DFT results

compound & symmetry & case & method & remark & result & expt. \\
\hline
trigonal AlIn$_{5}$N$_{6}$ & P31m & - & MACE-MPA-0+D3(BJ) (machine-learned potential) & - & largest normal-mode wavenumber at the simulation cell's Brillouin-zone center 646.8 1/cm; ΔE$_{mix}$ vs. P63mc AlN and P63mc InN 14.20 meV atom⁻¹ & - \\
low quartz (silica) & - & (0001)-oriented surface, slab thickness = 9.2 Å & PBE+D3(BJ) & - & conduction band minimum below the vacuum level 4.88 eV & SiO2 (phase not stated): electron affinity 0.9 eV \\
orthorhombic Ta$_{2}$W (100) & Fmmm & slab thickness = 6.4 Å & DFT-PBE & - & D(E) averaged from about 0.2 eV below to about 0.2 eV above E$_{F}$ 1.418 states/eV per atom & - \\
LaNbO4 & I41/a & - & HSE06@PBE & - & theoretical energy gap 6.18 eV & LaNbO4 (monoclinic fergusonite, C2/c): band gap 4.35 eV (powder, UV-vis diffuse reflectance) \\
LaNiBN & P4/nmm & - & DFT-PBE & - & D(E) averaged from about 0.4 eV below to about 0.4 eV above E$_{F}$ 0.433 states/eV per atom & - \\
In3GaSb4 & P-43m & - & MACE-MPA-0+D3(BJ) (machine-learned potential) & - & enthalpy of formation -0.06 eV atom⁻¹ & - \\
tetragonal Zn$_{8}$La$_{4}$C$_{4}$As$_{3}$P & I4mm & - & MACE-MPA-0 (machine-learned potential) & - & enthalpy of formation -0.24 eV atom⁻¹ & - \\
trigonal In$_{3}$GaAl$_{2}$Sb$_{6}$ & P3m1 & $\mathrm{In_{Sb}}^{0}$ center (next to 4 Al), 36-atom cell, μ$_{i}$ = μ$_{i}$(pure element) & DFT (LDA) & doubtful: it includes the strain energy of another functional's geometry & ΔE$_{f}$ 1.85 eV & - \\